First-principles data

According to GGA-PBEsol, cubic antiperovskite Ca3OSn (-0.75% biaxial strain in the (001) plane) has an average volume per atom of 21.6 Å³/atom. Experiment gives unstrained Ca3OSn (Pm-3m) a volume of 22.59 Å³/atom (diffraction).
At the BLYP level, wurtzite ZnTe (space group P63mc) shows an average volume per atom of 32.0 Å³/atom. In the lab, it shows a volume of 27.59 Å³/atom (diffraction).
According to GGA-PBEsol, indium suboxide (space group Pn-3m) has an average volume per atom of 21.2 Å³/atom.
At the MACE-MPA-0 (machine-learned potential) level, Fe3Li2O8Te (space group P63mc) (+0.75% biaxial strain in the (0001) plane) shows an average volume per atom of 11.3 Å³/atom.
According to r²SCAN, ilmenite-type manganese metagermanate has an average volume per atom of 10.4 Å³/atom. Experimentally, MnGeO3 (Pbca) has a volume of 12.20 Å³/atom (diffraction).
At the AM05 level, AlNi (space group R-3m) shows an average volume per atom of 12.2 Å³/atom. As measured, AlNi (Pm-3m) has a volume of 11.96 Å³/atom (diffraction).
At the GGA-PBE level, TaMo2 (space group P-3m1) shows an average volume per atom of 16.5 Å³/atom.
According to GGA-PBE, CuSbSe2 (space group R3m) has an average volume per atom of 26.8 Å³/atom.